HSE06+D3 predicts that Hf2Sn3S2Se8 (P3m1) ((0001) biaxial strain, ε∥ = +4.5%, ε⊥ = 0) has a calculated band-gap energy of 1.44 eV.
WC predicts that FeIr2Zn (P4/mmm) has a N(E) within ~0.4 eV of EF of 0.864 states/eV per atom and a highest spin magnetic moment among all atomic sites of 2.317 μB.
WC predicts that NbNiPd (Pmmn) has a calculated band-gap energy of 0.00 eV.
DFT (PBEsol) gives praseodymium oxysulphide (P-3m1) a ΔHf of -3.14 eV/atom. In the lab, Pr2O2S (P-3m1) shows a formation enthalpy of -1743 kJ/mol (powder, average of compiled experimental values).